Simulation summary

DFT (LDA) run on ordered Zr0.25Ti1.75N (Imm2, orthorhombic) (remark: doubtful: it includes the strain energy of another functional's geometry) finished: mixing energy relative to Zr2N and Ti2N in the P42/mnm structure = 31.23 meV per atom
LAK run on La3Sn (Pm-3m) finished: calculated band gap = 0.00 eV
DFT (r2SCAN) run on Al6Si5 (R-3c, rhombohedral) finished: min. optical phonon freq. at Γ (imag. as negative) = 72.60 cm-1
LDA (VWN) run on SrCaPt3Zn (R3m, rhombohedral), +1.5% uniaxial strain along [1-100] finished: density of states within about 0.2 eV of the Fermi energy = 0.295 states/eV per atom
WC run on LiCdPTe4 (I-4) finished: V/N = 32.2 Å3/atom
DFT (PBEsol) run on LaSc3N4 (P4/mmm, tetragonal), on the lattice of YSc3N4 finished: mean distance to the closest neighbouring atom = 2.156 Å, mean distance d_avg of the 6 nearest atoms from the La site = 2.348 Å
mBEEF run on In2SiS (I-42d, tetragonal) finished: V/N = 27.4 Å3/atom
DFT (r2SCAN) run on LaZnAl2Ge (Fmm2, orthorhombic) finished: V/N = 19.9 Å3/atom
DFT (r2SCAN) run on 4H-SiC finished: min. optical phonon freq. at Γ (imag. as negative) = 200.3 cm-1, lattice thermal conductivity (κ_xx + κ_yy + κ_zz)/3 at 300 K = 403.4 W m⁻¹ K⁻¹, in-plane (⊥ c) lattice thermal conductivity at 300 K = 433.3 W m⁻¹ K⁻¹, lattice thermal conductivity in the c direction at 300 K = 343.5 W m⁻¹ K⁻¹, average lattice thermal conductivity of the isotopically pure crystal at 300 K = 455.3 W m⁻¹ K⁻¹; vs lab value: thermal conductivity 4.9 W/(cm K), or 490 W/(m K) (4H, 298 K, high purity), thermal conductivity 471 W/(m K) (4H, single crystal, in the basal plane, 300 K, semi-insulating), thermal conductivity 345 W/(m K) (4H, single crystal, along c, 300 K, semi-insulating)
hybrid DFT (HSE06) run on BeHgMg2S4 (R3m, rhombohedral) (remark: without LO-TO splitting) finished: ω_max(Γ) = 608 cm-1
PBEsol+DMFT run on Mg2NiN2 (C2/m, monoclinic), +1.5% biaxial strain in the (001) plane finished: largest screened d-shell local moment in the paramagnetic phase = 0.055 Bohr magnetons, maximum short-time (τ = 0) d-shell moment = 1.055 Bohr magnetons, QP mass enhancement = 1.265
DFT (r2SCAN) run on NbNiPd (I4mm, tetragonal) (remark: doubtful: differences from other cells or methods may come from unequal k-meshes, smearings or other settings) finished: min. optical phonon freq. at Γ (imag. as negative) = 157.1 cm-1
DFT (r2SCAN) run on hexagonal Gd2O3 (P-3m1, trigonal), +2.25% shear strain between [1-100] and [0001] finished: net magnetic moment μ = 2.80 Bohr magnetons per atom
DFT (PBEsol) run on NaCdPO4 (I-4, tetragonal) finished: V/N = 15.5 Å3/atom; vs lab value: NaCdPO4 (Pna21): volume 12.71 Å³/atom (diffraction)
DFT (PBEsol) run on Ca2AlAsO6 (Fm-3m, cubic) finished: bulk modulus = 188 GPa
hybrid DFT (HSE06) run on Cu2ZnO4 (I41/amd, tetragonal) finished: calculated min. direct gap = 2.393 eV